formula, space group, case, theory, remark, result, measured
zinc-blende AlP, -, -, BLYP, -, highest Γ-point phonon frequency including LO-TO splitting 472 cm-1; νLO(Γ) 472 cm-1, zone-centre LO phonon 62.1 meV (zincblende)
Cs2HgCl4, Pnma, -, r2SCANh, -, calculated smallest valence-to-conduction band separation at the same k-point 4.22 eV, -
TiBe12, "I4/mmm, tetragonal", -, r2SCANh, -, rigidity modulus μ of the isotropic aggregate 151 GPa; Young's modulus of a randomly oriented polycrystal 327 GPa; polycrystalline Poisson's ratio ν 0.0822; elastic stiffness constant C11 379 GPa; elastic stiffness constant C12 -3.7 GPa; elastic stiffness constant C13 21.3 GPa, "shear modulus 128 GPa (D2b), Young's modulus 294.9 GPa (polycrystal, nanoindentation), Poisson's ratio 0.099 (D2b)"
cubic AlN, "F-43m, cubic", -, DFT (LDA), -, formation enthalpy -1.68 eV atom⁻¹, "AlN (hexagonal, P63mc): formation enthalpy -318 kJ/mol (298 K)"
rock-salt AgF, Fm-3m, on the HSE06 structure, "r2SCAN with independent particles and HSE06's gap, where absorption reaches 1 per μm", "by direct transitions alone, 1.60 eV above the indirect gap", "calculated Eg,opt 3.09 eV", "band gap 2.8 eV (rocksalt, indirect)"
FeSi-type CrSi, -, -, DFT-PBE, -, formation enthalpy -0.28 eV atom⁻¹, formation enthalpy -0.284 eV/atom (298 K)
zinc-blende CdTe, F-43m, -, r2SCAN+D4, without LO-TO splitting, ω_max(Γ) 139 cm-1, highest zone-centre phonon 141 cm⁻¹ (Raman scattering)
Eu3Fe5O12, Ia-3d, -, r2SCAN+D4, -, elastic stiffness constant C33 258 GPa; elastic stiffness constant C44 69.0 GPa; elastic stiffness constant C66 69.0 GPa, C44 76.2 GPa (garnet)